{"formula": "Sn2Sb2Te5", "sg": "No. 164", "xc": "G₀W₀@r2SCAN", "calculated band gap by G0W0 [eV]": 0.49}
{"formula": "ordered Mg0.75Hg0.25Te", "sg": "No. 215", "case": "against: ZnTe", "xc": "G₀W₀@r2SCAN", "calculated band gap by G0W0 [eV]": 2.49}
{"formula": "Y2I3", "sg": "No. 12", "xc": "G₀W₀@r2SCAN", "calculated band gap by G0W0 [eV]": 1.06}
{"formula": "NaPb3Cl7", "sg": "No. 63", "xc": "G₀W₀@r2SCAN", "calculated band gap by G0W0 [eV]": 5.41}
{"formula": "Cs2SiF6", "sg": "No. 225", "xc": "G₀W₀@r2SCAN", "calculated band gap by G0W0 [eV]": 12.17}
{"formula": "PbTi2O6", "sg": "No. 12", "xc": "G₀W₀@r2SCAN", "calculated band gap by G0W0 [eV]": 2.28}
{"formula": "CaC2", "sg": "No. 139", "xc": "G₀W₀@r2SCAN", "calculated band gap by G0W0 [eV]": 3.51}
{"formula": "BaSrMgTeO6", "sg": "F-43m", "xc": "G₀W₀@r2SCAN", "calculated band gap by G0W0 [eV]": 5.09}
{"formula": "ordered In0.875Al0.125As", "sg": "No. 216", "xc": "G₀W₀@r2SCAN", "calculated band gap by G0W0 [eV]": 0.69}
{"formula": "ordered Hg0.5Cd0.5Se", "sg": "No. 115", "xc": "G₀W₀@r2SCAN", "calculated band gap by G0W0 [eV]": 0.57}
{"formula": "columbite MgNb2O6", "observed": "optical gap 4.2 eV (single crystal, 15 K, optical absorption edge)", "xc": "G₀W₀@r2SCAN", "calculated band gap by G0W0 [eV]": 5.58}
{"formula": "Sc3GaO6", "sg": "R-3", "xc": "G₀W₀@r2SCAN", "calculated band gap by G0W0 [eV]": 7.14}
{"formula": "Pb2Tb2O7", "sg": "No. 227", "xc": "G₀W₀@r2SCAN", "remark": "4f levels left out", "calculated band gap by G0W0 [eV]": 2.51}
{"formula": "Ga2AlAsTe3", "sg": "No. 8", "xc": "G₀W₀@r2SCAN", "calculated band gap by G0W0 [eV]": 1.52}
{"formula": "Na3AsS3", "sg": "No. 198", "xc": "G₀W₀@r2SCAN", "calculated band gap by G0W0 [eV]": 4.30}
{"formula": "Ho3GaS6", "sg": "Cmc21", "observed": "band gap 3.03 eV (powder, optical absorption edge)", "xc": "G₀W₀@r2SCAN", "remark": "4f levels left out", "calculated band gap by G0W0 [eV]": 3.55}
{"formula": "ordered Hg0.75Cd0.25S", "sg": "No. 121", "xc": "G₀W₀@r2SCAN", "calculated band gap by G0W0 [eV]": 0.63}
{"formula": "MgTe", "sg": "No. 216", "observed": "band gap 3.5 eV (quoted in the Experimental column of Table 1)", "xc": "G₀W₀@r2SCAN", "calculated band gap by G0W0 [eV]": 4.17}
{"formula": "ordered Bi2Te0.5S2.5", "sg": "No. 11", "xc": "G₀W₀@r2SCAN", "calculated band gap by G0W0 [eV]": 1.39}
{"formula": "Y3SbO7", "sg": "Cmcm", "xc": "G₀W₀@r2SCAN", "calculated band gap by G0W0 [eV]": 5.51}
{"formula": "KHoTe4", "sg": "P4/nbm", "xc": "G₀W₀@r2SCAN", "remark": "4f levels left out", "calculated band gap by G0W0 [eV]": 0.95}
{"formula": "ScP5", "sg": "P21/m", "case": "atoms: as cut, against: InP", "xc": "G₀W₀@r2SCAN", "calculated band gap by G0W0 [eV]": 0.62}
{"formula": "Sr6ScAl(BO3)6", "sg": "No. 148", "xc": "G₀W₀@r2SCAN", "calculated band gap by G0W0 [eV]": 8.18}
{"formula": "Ga3SiCN3", "sg": "No. 31", "case": "against: CdTe", "xc": "G₀W₀@r2SCAN", "calculated band gap by G0W0 [eV]": 3.76}